Simulation summary

GaInSSe (space group R3m), 2D sheet, 2 layers by PBE+D3(BJ) (remark: doubtful) → E_vac − E_VBM 6.18 eV
ZnSiO3(100) surface (space group C2/m), 17.6 Å film by PBEsol+D3(BJ) → E_vac − E_VBM 6.32 eV
BaH2(010) surface (space group Pnma), 8.2 Å film by GGA-PBEsol → E_vac − E_VBM 3.62 eV
ZnMgO2, film with its surfaces parallel to the (11-20) planes, about 8 Å thick ({110} on the underlying cubic axes), with Cu for the outermost Zn by PBE+D3(BJ) → E_vac − E_VBM 5.12 eV
CuPt-ordered InAlP2 (space group R3m), (11-20) surface, 8.0 Å film by GGA-PBEsol → E_vac − E_VBM 5.55 eV
TiSiO4(100) surface (space group C2/m), 13.3 Å film by r²SCAN → E_vac − E_VBM 6.02 eV
Sb2Ge3O9, Al at the Ge position (Al_Ge) in a sheet, 1 in 6 by GGA-PBEsol → E_vac − E_VBM 6.31 eV
Al4P2AsSb(010) surface (space group Cm), 10.1 Å film by r2SCAN+rVV10 → E_vac − E_VBM 5.49 eV
Al2GaInSb4(010) surface (space group Cm), 6.6 Å film by PBE+D3 → E_vac − E_VBM 4.60 eV
altaite (PbTe), (001) surface, 12.9 Å film by WC (remark: doubtful: the k-points may have missed a band edge, or a crossing of bands) → E_vac − E_VBM 4.63 eV; vs experiment: PbTe (Fm-3m): ionisation energy = 4.9 eV (photoemission threshold)
A-type Gd2O3(0001) surface, 11.7 Å film by r²SCAN → E_vac − E_VBM 6.14 eV
Mg4SiGe (space group P4/mmm), (101) surface, 3.6 Å film by DFT-LDA → E_vac − E_VBM 3.68 eV
Ta2O5, film with its surfaces parallel to the (010) planes, about 13 Å thick by GGA-PBEsol → E_vac − E_VBM 5.63 eV
GeO2, film with its surfaces parallel to the (001) planes, about 7 Å thick by WC → E_vac − E_VBM 7.02 eV
Al4P3As(010) surface (space group Cm), 9.8 Å film by GGA-PBEsol → E_vac − E_VBM 5.62 eV
Zn4MgO5(110) surface (space group I4/mmm), 6.4 Å film by B3LYP → E_vac − E_VBM 5.91 eV
cubic GaN(110) surface, 8.0 Å film by r²SCAN → E_vac − E_VBM 5.96 eV; vs experiment: GaN (P63mc): ionisation energy = 7.5 eV (p-type; sum of electron affinity and band gap)
rocksalt KCl(001) surface (space group Fm-3m), 18.7 Å film by PBE+D3 → E_vac − E_VBM 6.26 eV; vs experiment: KCl (Fm-3m): ionisation energy = 8.72 eV (photoelectric threshold)
Na2CdSnSe4 (space group C2/m), (010) surface, 8.0 Å film by GGA-PBEsol → E_vac − E_VBM 5.43 eV
ZnCdSSe(11-20) surface (space group R3m), 6.1 Å film by GGA-PBEsol → E_vac − E_VBM 5.79 eV
zincblende AlAs(110) surface, 12.0 Å film by HSE → E_vac − E_VBM 5.82 eV; vs experiment: AlAs (F-43m): ionisation energy = 6 eV
Sb2Se3 (space group Pnma), sheet, 1 layer by PBE+D3(BJ) → E_vac − E_VBM 5.17 eV; vs experiment: Sb2Se3 (orthorhombic, Pbnm setting, Pnma): ionisation energy = 5.13 eV ((100) face, XPS valence band edge and secondary electron cut-off)
MoWTe2S2, 2D sheet by GGA-PBE → E_vac − E_VBM 4.90 eV
Cs2BrI(110) surface (space group P4/mmm), 12.4 Å film by GGA-PBE → E_vac − E_VBM 5.04 eV